First-principles data

We ran SevenNet-l3i5 (machine-learned potential) on Cu2InGaSe4 [I-42m] (+2.25% uniaxial strain along [001]) and found that its atomic volume is 24.1 Å³ per atom.

We ran RPBE on yttrium aluminum oxide (Y3AlO6) [Cm, No. 8] (at 4 GPa) and found that its atomic volume is 14.2 Å³ per atom.

We ran EAM (force field) on FeCoPtNi intermetallic [Pmmm, No. 47] (under biaxial strain of -0.75% in the (001) plane) and found that its atomic volume is 11.7 Å³ per atom.

We ran HSE06@PBE on strontium zirconium tin oxide (Sr2ZrSnO6) [P4/mbm, No. 127] and found that its calculated minimum direct band gap is 4.666 eV.

We ran revPBE on magnesium cadmium selenide (MgCd3Se4) [P3m1, No. 156] and found that its G_Hill is 14.13 GPa, its aggregate Young's modulus Y (VRH) is 38.01 GPa, its C11 is 61.46 GPa, its C12 is 33.83 GPa and its C13 is 27.87 GPa.

When BiMn2VO7 [Cm] (+2% biaxial strain in the (001) plane) is calculated with WC, the magnetization M is 0.73 μB/atom.

We ran AM05 on titanium aluminide (TiAl) [P-6m2, No. 187] (at 12 GPa) and found that its lowest ω_opt(Γ) (< 0 if imaginary) is 198.0 cm-1.

We ran PBE on magnesium zinc chloride (MgZnCl4) [Cmmm, No. 65] and found that its ⟨ε∞⟩ is 3.389.

We ran PBEsol on F3N3Re2 [C2, No. 5] (-0.75% uniaxial deformation along [001]) and found that its atomic volume is 12.6 Å³ per atom.

We ran revPBE on ruthenium niobium oxide (RuNbO4) [Cmmm, No. 65] (under biaxial strain of +0.8% in the (100) plane) and found that its magnetization M is 0.05 μB/atom.

We ran PBEsol on tin monosulfide (SnS) [Pnma, No. 62] (under biaxial strain of -2.4% in the (010) plane) and found that its lattice parameter along the a axis is 10.87 Å, its b-axis lattice constant is 4.053 Å, its lattice parameter c is 4.127 Å, its mass density is 5.507 g/cc, its mean nearest-neighbour distance is 2.606 Å and its min. Sn–1NN distance is 2.606 Å. Measurements on SnS (Pnma) find a = 11.2, b = 3.987, c = 4.334 Å (diffraction, on the paper's own axes). Measurements on unstrained SnS (orthorhombic, Pnma) find a density of 5.08 g/cm³.

We ran MACE-MPA-0 (machine-learned potential) on FeCo2Pt intermetallic [Pmm2, No. 25] and found that its formation enthalpy is -0.05 eV atom⁻¹.

We ran r²SCAN on Mn3Ga intermetallic [Pm-3n, No. 223] (remark: doubtful) and found that its atomic volume is 15.4 Å³ per atom.

When barium strontium cadmium antimonide (BaSrCd4Sb4) [P2/m, No. 10] (in the BaCaCd4Sb4 lattice) is calculated with LDA, the calculated energy band gap is 0.00 eV.

When In [R-3m] is calculated with LAK (remark: doubtful), the electronic density of states near the Fermi level (within about 0.4 eV) is 0.428 states/eV per atom.

When RuAgCuIn intermetallic [Pmmm, No. 47] is calculated with vdW-DF-cx, the formation enthalpy is 0.19 eV atom⁻¹.

When a 2D sheet of GeSb2SeTe3 (+1.5% in-plane biaxial strain) is calculated with PBEsol (remark: doubtful), the IP is 5.13 eV.

When tin silicide (SnSi3) [Fmm2, No. 42] is calculated with LAK, the atomic volume is 25.3 Å³ per atom.

We ran PBEsol on tantalum hafnium silicide (TaHfSi2) [R-3m, No. 166] and found that its atomic volume is 17.5 Å³ per atom.

We ran PBE+D3(BJ) on Nb3MoS5Se3 [Cm] and found that its formation enthalpy is -0.99 eV atom⁻¹.

We ran PET-OMat-S (machine-learned potential) on gallium indium arsenide (Ga5InAs6) [P3m1, No. 156] and found that its G_Hill is 34.00 GPa, its aggregate Young's modulus Y (VRH) is 84.88 GPa, its C11 is 105.6 GPa, its C12 is 33.32 GPa, its C13 is 27.51 GPa and its C33 is 117.8 GPa.

We ran LDA on gallium arsenide (GaAs) and found that its effective mass of electrons is 0.02 m_0. Measurements on it find an electron mass of 0.07 m_e (300 K).

We ran Tersoff (force field) on GeSi7 [P-43m] (+1% uniaxial strain along [111]) and found that its lowest ω_opt(Γ) (< 0 if imaginary) is 202.5 cm-1.

When AsGaP2S6 [P21, No. 4] (in the GaAsP2Se6 lattice) is calculated with HSE06@PBE, the calculated minimum direct band gap is 1.925 eV.

When Sn3N4 [P63/m] (at 20 GPa, started as P63) is calculated with MACE-MPA-0 (machine-learned potential), the atomic volume is 13.3 Å³ per atom.

We ran PET-OMat-S (machine-learned potential) on O2PbSeZr [P4/mmm, No. 123] and found that its atomic volume is 19.3 Å³ per atom.

We ran PBE on C5Ge3Si6Zr2 [P3m1, No. 156] and found that its mass density is 4.412 g/cc, its mean nearest-neighbour distance is 2.061 Å, its lattice parameter along the a axis is 3.273 Å, its lattice parameter c is 25.51 Å and its average first-shell bond length around the Zr site is 2.090 Å.

When barium strontium niobium oxide (BaSr2Nb3O9) [P4/mmm, No. 123] is calculated with MACE-MPA-0 (machine-learned potential), the G_Hill is 73.65 GPa, the aggregate Young's modulus Y (VRH) is 192.5 GPa, the C11 is 319.5 GPa, the C12 is 90.37 GPa, the C13 is 89.16 GPa and the C33 is 317.4 GPa.

We ran PBEsol on isoferroplatinum (FePt3) (remark: not the ground state) and found that its magnetization M is 1.08 μB/atom. In experiments on FePt3 (disordered fcc, Fm-3m), the saturation moment per atom is 1 μB (disordered by cold working, low temperature).

When Al3As2N [I-4m2, No. 119] is calculated with PBEsol (remark: doubtful: the gap is so narrow that the bands may be crossed or inverted), the calculated energy band gap is 0.14 eV.

When Ti2MoCo [P4/mmm] is calculated with EAM (force field), the K0 is 142 GPa.

When Br5Cl3Zr2 [P1, No. 1] (under biaxial strain of +1.2% in the (010) plane) is calculated with PBE+D3(BJ) (remark: doubtful), the effective mass of electrons is 3.20 m_0.